formula; space group; case; theory; average volume per atom [Å³ per atom]; experiment
Pr3Ni4Ga4; I-43m; -; r2SCAN; 18.5; -
Pd₂Se₃; Pmmn, orthorhombic; -; r2SCAN+rVV10; 23.4; -
Ca23BiGe4O32; Amm2; -; HSE06; 14.0; -
TaSn₂; Fddd, orthorhombic; -; LDA; 21.3; volume 22.04 Å³/atom (diffraction)
CuGe2As3; Cc; -; r2SCAN; 22.0; -
La₃BiO₆; R3̄, rhombohedral; non-spin-polarized; r2SCANh; 18.0; -
SrRh₂SnSb; P4/nmm, tetragonal; -; r2SCAN; 22.0; -
BeZnSn₂As₄; I4̄, tetragonal; -; HSEsol; 23.1; -
CaCoGeH; P4/nmm; -; r2SCAN; 15.0; -
Ba₂Rh₂Sn; C2/c, monoclinic; -; r2SCAN; 26.7; -
tetragonal WSi₂; I4/mmm, tetragonal; -; r2SCAN; 13.4; volume 13.48 Å³/atom (diffraction)
Sr₁₆IrV₇O₃₂; P4/mmm, tetragonal; -; r2SCAN+U; 13.2; -
InAsS4; I-4; -; r2SCAN; 26.4; -
Cu2CdIn2Se5; Cm; -; r2SCANh; 25.3; -
YTi4N4; I4/m; -; r2SCAN; 11.6; -
Ta2NbRh3; Pmma; -; r2SCAN; 15.6; -
Li₃Ti₂V₃O₁₀; P1̄, triclinic; -; HSE06; 10.2; -
VSi₃₁O₆₄; C2, monoclinic; -; r2SCAN; 14.4; -
K₂ZnSiO₄; Pca2₁, orthorhombic; -; HSE06; 14.6; -
Zr₂CoP; P2₁/m, monoclinic; -; r2SCAN; 16.7; -
Pd6Te; R-3m; -; r2SCAN+rVV10; 15.7; -
CaPd₅; P6/mmm, hexagonal; -; r2SCAN; 17.9; volume 16.15 Å³/atom (diffraction)
Sc8As4Se3; C2/m; -; r2SCAN; 21.3; -
CaThV₂O₈; I4̄m2, tetragonal; -; r2SCAN+U; 14.2; -